Simulation summary

SnSSe (C2/m), +1% axial strain in the [010] direction by PBEsol+D3(BJ) (remark: doubtful: the k-points may have missed a band edge, or a crossing of bands) → hole eff. mass (directional harmonic avg.) 0.629 m_0
CoNiSi (P3m1), in the PtNiSi lattice by revTPSS → density of electronic states g(E) within roughly 0.2 eV on either side of the Fermi level 0.706 states/eV per atom, spin polarization around the Fermi energy -35.68 %, largest local magnetic moment (spin contribution) 1.254 Bohr magnetons
BaPbSn$_{2}$O$_{6}$ (P4/mmm) by PBE (remark: doubtful: it includes the strain energy of another functional's geometry) → E$_{f}$ -1.7 eV atom⁻¹
ordered Hf$_{0.25}$Ti$_{0.75}$Se$_{2}$ (P$\bar{4}$m2), at 1 GPa by r2SCAN → mean atomic volume 22 Å³ per atom
CsSbF6 (R-3) by MACE-MPA-0 (machine-learned potential) (remark: doubtful) → mean atomic volume 21 Å³ per atom [measured: volume 18.62 Å³/atom (diffraction)]
InVP₂Br₂ (P6̄m2, #187) by MACE-MPA-0 (machine-learned potential) (remark: doubtful: it includes the strain energy of another functional's geometry) → E$_{f}$ -0.3 eV atom⁻¹
Fe3Ni5 (Pmm2) by PBE → net magnetization 1.4 μB/atom
cadmium metastannate (CdSnO$_{3}$) (C2/m) by MACE-MPA-0 (machine-learned potential) → mean atomic volume 14 Å³ per atom
lithium tantalate (LiTaO$_{3}$) (P4/mbm) by HSE06 → computed VBM–CBM gap 3.8 eV [measured: LiTaO3 (R3c): optical gap 4.64 eV (single crystal, optical absorption)]
Ta$_{2}$InSnS$_{4}$ (P$\bar{6}$m2) by LDA → density of electronic states g(E) within roughly 0.4 eV on either side of the Fermi level 0.341 states/eV per atom
MoReSe$_{4}$, 2D sheet by LDA → density of electronic states g(E) within roughly 0.2 eV on either side of the Fermi level 0.390 states/eV per atom
Fe$_{2}$Co$_{2}$Ni (I4mm) by PBEsol → E$_{f}$ 0.1 eV atom⁻¹
InSbSTe$_{2}$, 2D sheet by HSE03 → computed lowest direct bandgap 1.268 eV
V$_{3}$B$_{4}$ (Immm), +1.6% (001) biaxial strain, out-of-plane dimension fixed by PBEsol → density of electronic states g(E) within roughly 0.2 eV on either side of the Fermi level 0.429 states/eV per atom, strain-induced change in total energy 9.154 meV per atom, mean in-plane stress σ$_{∥}$ (positive = tensile) 10.86 GPa
InS (P-6m2), on the lattice of InSe by r2SCAN+rVV10 (remark: without LO-TO splitting) → top zone-centre optical mode 267 cm^-1 [measured: unstrained InS (Pnnm): highest zone-centre phonon 317.6 cm⁻¹ (single crystal, 300 K, Raman scattering)]
TaCo$_{2}$ (Fd$\bar{3}$m) by LDA → mean atomic volume 12 Å³ per atom [measured: volume 12.59 Å³/atom (diffraction)]